Computed values

[r²SCAN] Pt4Ni6LiAu (I4/mmm), on the lattice of Pt4Pd6LiAu: computed energy band gap = 0.0 eV
[HLE16] rhombohedral strontium calcium bismuth oxide SrCaBi2O6 (R3), under biaxial strain of -0.75% in the (10-10) plane: computed energy band gap = 2.1 eV
[r2SCAN+D3(BJ)] tetragonal SrLa2Se2F4 (I4/mmm): V/N = 19 Å³/atom
[PET-OMAD-S (machine-learned potential)] tetragonal In2AsBi (I-42d): V/N = 33 Å³/atom
[PET-OMAD-S (machine-learned potential)] rhombohedral SnCd3SeTe3 (R3m): C44 = 28.13 GPa, νH = 0.314, longitudinal sound speed in the polycrystalline material = 3.408 km/s, aggregate shear-wave velocity VS = 1.773 km/s, Debye temperature derived from elastic moduli = 197.9 K
[HSE06] Li2TlSbBr6 (R-3): V/N = 34 Å³/atom
[r²SCAN] Cs2NaZnF6 (Fm-3m), at 4 GPa: a-axis length = 8.481 angstrom, density = 5.097 g/cm³, average nearest-neighbor distance = 2.194 angstrom, minimum first-shell coordination distance d_min of Cs = 3.004 angstrom, first-shell Cs bond distance (max.) = 3.004 angstrom, volumetric strain = -7.349 %
[PET-OMat-S (machine-learned potential)] monoclinic copper hafnium sulfide Cu2HfS3 (P21/m) (remark: without LO-TO splitting): highest optical phonon frequency at Γ = 385 cm-1
[HSE06] orthorhombic Sr2IrRuFe2Pb4 (C222) (remark: doubtful): V/N = 24 Å³/atom
[evGW0@r2SCAN] monoclinic Zn2Si2PAs3 (C2), +3% biaxial (001) strain at constant perpendicular cell length: computed energy band gap = 1.7 eV
[rVV10] trigonal SnPbGe2Te6 (P312), under biaxial strain of -0.5% in the (0001) plane (remark: without LO-TO splitting): highest optical phonon frequency at Γ = 244 cm-1
[r²SCAN] orthorhombic SiO2 (silica) (C2221): V/N = 15 Å³/atom; vs expt.: volume = 15.08 Å³/atom (diffraction)